Calculated properties

Ti2GaSi (P63/mmc) was studied in PBEsol, where its density of states within about 0.2 eV of the Fermi level equals 0.610 states/eV per atom.
Within r2SCAN, NiWO4 (nickel tungstate) (P2/c) (P = 2 GPa) is found to have a lattice constant a of 4.565 Å, a lattice constant b of 5.643 Å, a lattice constant c of 4.905 Å, a density of 8.057 g/cm³, a mean distance to the nearest neighbour of 1.880 Å and a shortest distance from Ni to its first shell of neighbours of 2.024 Å. As measured, NiWO4 (P2/c) has a = 4.6, b = 5.666, c = 4.912 Å (powder X-ray diffraction, on the paper's own axes).
Within r2SCAN, Al5N3PAs (Imm2) is found to have a volume of 14.0 Å³/atom.
Within r²SCAN+D3(BJ), C14H18Au2Cl4N2 (C2/m) (-0.75% isotropic strain within the (001) plane) is found to have a hole mass (harmonic mean over directions) of 1.339 m_e, an energy relative to the unstrained cell of 0.118 meV/atom and a mean in-plane stress, positive in tension of -0.231 GPa.
ordered Hg0.4Cd0.6Se0.8Te0.2 (Imm2) was studied in r2SCAN, where its formation energy equals -0.51 eV/atom.
Within PET-OMat-S (machine-learned potential), W3GaC2 (P63/mmc) (remark: without LO-TO splitting) is found to have a highest zone-center phonon frequency of 646 cm-1.
Within r2SCAN, TiTa4 (Fmmm) is found to have a lattice constant a of 3.311 Å, a lattice constant b of 4.637 Å, a lattice constant c of 23.33 Å, a density of 14.31 g/cm³ and a mean distance to the nearest neighbour of 2.848 Å.
Within rMS-RPBEl, Mn2RuAuSb2 (P-4m2) (+3% uniaxial strain along [110]) is found to have a density of states within about 0.2 eV of the Fermi level of 0.574 states/eV per atom, a spin polarisation near the Fermi level of 14.68 %, a largest spin moment on one atom of 3.979 μB, an energy relative to the unstrained cell of 3.070 meV/atom and a uniaxial stress, positive in tension of 1.569 GPa.
Within HSE06, BaSrHfS4 (I4mm) is found to have a calculated band gap of 1.52 eV.
Within PBEsol, L12 FePt3 (Pm-3m) (-0.8% uniaxial strain along [111]) (remark: not the ground state) is found to have a density of states within about 0.2 eV of the Fermi level of 1.196 states/eV per atom, a mean Fermi velocity of 3.052 10⁵ m/s, a spin polarisation near the Fermi level of -42.78 %, a largest spin moment on one atom of 3.192 μB, an energy relative to the unstrained cell of 0.946 meV/atom and a uniaxial stress, positive in tension of -2.604 GPa. In experiments on unstrained FePt3 (Cu3Au type, Pm-3m), the ordered moment is 3.3 μB (for Fe, 0 K, saturation moment).
Within PBEsol, L12-ordered Au3Cu (+2% isotropic strain within the (110) plane) is found to have a volume of 16.2 Å³/atom. When unstrained Au3Cu (Pm-3m) is measured, the volume is 15.58 Å³/atom (diffraction).
Within r2SCAN, Cr3Ni (Pm-3n) is found to have a lattice constant a of 4.448 Å, a density of 8.104 g/cm³, a mean distance to the nearest neighbour of 2.289 Å, a shortest distance from Ni to its first shell of neighbours of 2.486 Å and a longest distance from Ni to its first shell of neighbours of 2.486 Å.
TiSn2NbSe8 (P3m1) (-2% biaxial strain in the (0001) plane) was studied in vdW-DF-cx, where its density of states within about 0.4 eV of the Fermi level equals 0.329 states/eV per atom.
Within LDA, ZnS (zinc sulphide) (P3m1) (+2% isotropic strain within the (10-10) plane) is found to have a hole mass (harmonic mean over directions) of 0.394 m_e. Experiment gives unstrained ZnS (phase not stated) a hole mass of 0.59 m_e.
Within r2SCAN, UZnGa (P63/mmc) (remark: doubtful) is found to have a volume of 18.6 Å³/atom.
Within HSE03, Pt5Si3 (Pbam) is found to have a volume of 15.0 Å³/atom.